Computed values

Within r²SCAN+rVV10, TaOF3 (tantalum oxytrifluoride) (Cmcm, #63) is found to have a V/N of 12.8 Å³ per atom.

Within r²SCAN+U, Ba3SrFeO5 (Cmcm, #63) is found to have a V/N of 18.9 Å³ per atom.

Within r²SCAN+U, MgCoCrO4 (Imma) is found to have a V/N of 9.9 Å³ per atom.

Cr3CoB2 (Fmm2, #42) was studied in DFT (r2SCAN), where its V/N equals 9.0 Å³ per atom.

RbBaGdH6 (Pmn21) was studied in DFT (r2SCAN), where its V/N equals 16.0 Å³ per atom.

ScW(BO3)2 (R-3, #148) was studied in DFT (r2SCAN), where its V/N equals 10.1 Å³ per atom.

rucklidgeite (PbBi2Te4) (R-3m, #166) was studied in DFT (PBE), where its V/N equals 36.0 Å³ per atom.

Within r²SCAN+U, Co4Fe5Ge3O16 (Cm, #8) is found to have a V/N of 10.7 Å³ per atom.

Within r²SCAN+U, Co3Fe2F15 (C2/c) is found to have a V/N of 12.3 Å³ per atom.

Within DFT (r2SCAN), Li3Ba2TaN4 (C2/c, #15) is found to have a V/N of 15.4 Å³ per atom.

Within DFT (r2SCAN), HfTaO4Cl (P-1, #2) (no spin) is found to have a V/N of 16.4 Å³ per atom.

Within DFT (r2SCAN), PaAuSi (I4_1md, #109) is found to have a V/N of 20.6 Å³ per atom.

K4IrO5 (P-1) was studied in DFT (r2SCAN), where its V/N equals 16.2 Å³ per atom.

BPH3F5 (P1, #1) was studied in r²SCAN+D4, where its V/N equals 10.7 Å³ per atom.

Within DFT (r2SCAN), CsMn4N3 (P4/mmm, #123) is found to have a V/N of 15.1 Å³ per atom.

Within r²SCAN+rVV10, Li2Mn3Zn2As4 (I-42m, #121) is found to have a V/N of 18.6 Å³ per atom.

Within vdW-DF-cx, PbSn2Br2F4 (Fmm2) is found to have a V/N of 20.9 Å³ per atom.

Within r²SCAN+rVV10, NaNi2AlO6 (C2/c, #15) is found to have a V/N of 11.2 Å³ per atom.

Cs2SnO3 (cesium stannate) (Cmcm, #63) was studied in DFT (r2SCAN), where its V/N equals 21.4 Å³ per atom.

In the lab, La3TiBi5 (P63/mcm) shows a volume of 29.26 Å³/atom (293 K, diffraction). La3TiBi5 (P63/mcm) was studied in DFT (PBE), where its V/N equals 30.2 Å³ per atom.

In the lab, PrOI (P4/nmm) shows a volume of 25.49 Å³/atom (diffraction). Within optB86b-vdW, PrOI (praseodymium oxyiodide) (P4/nmm, #129) is found to have a V/N of 25.7 Å³ per atom.

K4BaI5 (P4/nmm) was studied in DFT (r2SCAN), where its V/N equals 44.8 Å³ per atom.

CsNiO2 (C2/c) was studied in r²SCAN+U, where its V/N equals 22.1 Å³ per atom.

KAuS2 (Pmmm, #47) (no spin) was studied in DFT (r2SCAN), where its V/N equals 26.2 Å³ per atom.